DFT results

crystal	space group	method	result	experimental value
InGaTeO6	P-31c	HSEsol	E_f -1.55 eV/atom	-
SiC	Cmc21	HSE06	calculated smallest direct band-gap energy Eg,dir 3.34 eV; density 3.21 g/cm3; energy above the convex hull of competing phases 83 meV/atom	SiC (3C, F-43m): smallest direct gap = 6.0 eV (298 K); SiC (6H, P63mc): density = 3.218 g/cm³ (300 K, X-ray powder diffraction)
Mg2AsBr	R-3m	r²SCAN	cell volume per atom 22.9 Å^3/atom	-
(210)-oriented Ba2ZrTaO6 surface	Fm-3m	r²SCAN	electron work function 1.57 eV	-
Sc2Te3	R-3m	r²SCAN	cell volume per atom 31.1 Å^3/atom	Sc2Te3 (Fddd): volume = 29.41 Å³/atom (298 K, diffraction)
ErAlO3	Pnma	r²SCAN	E_f -3.69 eV/atom	-
Ir2HgAl3	P4/nmm	r²SCAN	cell volume per atom 15.6 Å^3/atom	-
wolframite-type NiMoO4	-	r2SCAN+U+rVV10	E_f -1.74 eV/atom	NiMoO4 (C2/m): formation enthalpy = -251.3 kcal/mol, or -1.816 eV/atom (298 K)
1T-CrTe2	-	r2SCAN+rVV10	density 6.54 g/cm3; energy above the convex hull of competing phases 18 meV/atom; cohesion energy 3.28 eV/atom; total density of states (TDOS) at EF 0.43 per eV per atom	-
LaY3Hf2Ta2N10	Amm2	r²SCAN	cohesion energy 6.86 eV/atom	-
(111)-oriented Cu(O2)2 surface	Pnnm	r2SCAN+U+rVV10	surface energy γ 0.56 J/m^2	-
ordered Ba0.5Ca0.5CoSi	Pmma	r²SCAN	modulus of rigidity 24 GPa; elastic modulus 57 GPa	-